Calculated properties

rhombohedral SnBi2PtO6 (space group R3, #146), on the lattice of PtIn2SnO6 by MGGAC -> density of states within about 0.2 eV of the Fermi level 0.401 states/eV per atom
rhombohedral Ni9Y2Mg (space group R3m, #160), +1.5% biaxial strain in the (10-10) plane, other dimensions held by DFT (PBEsol) -> calculated band gap 0.00 eV
rhombohedral LuNa3Cl6 (space group R-3, #148) by WC -> volume 26.3 Å³/atom
monoclinic MgSn2Pb3S6 (space group C2/m, #12) by DFT (r2SCAN) -> transverse speed of sound in a polycrystal 1.821 km/s, elastic Debye temperature 207.9 K
tetragonal SnZr2 (space group I4/mcm, #140) by PET-OMat-S (machine-learned potential) -> volume 23.0 Å³/atom
tetragonal CrTi8 (space group I4/mmm, #139) by DFT (PBEsol) -> volume 15.9 Å³/atom
rhombohedral GaAgMgBa (space group R3m, #160) by r²SCAN+D3(BJ) -> density of states within about 0.2 eV of the Fermi level 0.600 states/eV per atom, mean Fermi velocity 3.618 10⁵ m/s
H-type La2Si2O7 (space group P-1, #2), -0.75% uniaxial strain along [010] by DFT (r2SCAN) -> lattice constant a 6.827 Å, lattice constant b 6.823 Å, lattice constant c 12.54 Å, density 5.117 g/cm³, mean distance to the nearest neighbour 1.764 Å, shortest distance from Si to its first shell of neighbours 1.598 Å [measured: La2Si2O7 (P-1): a = 6.811, b = 6.866, c = 12.502 Å (single crystal, single-crystal diffraction, on the paper's own axes); unstrained La2Si2O7 (monoclinic, P21/c): density 4.85 g/cm³]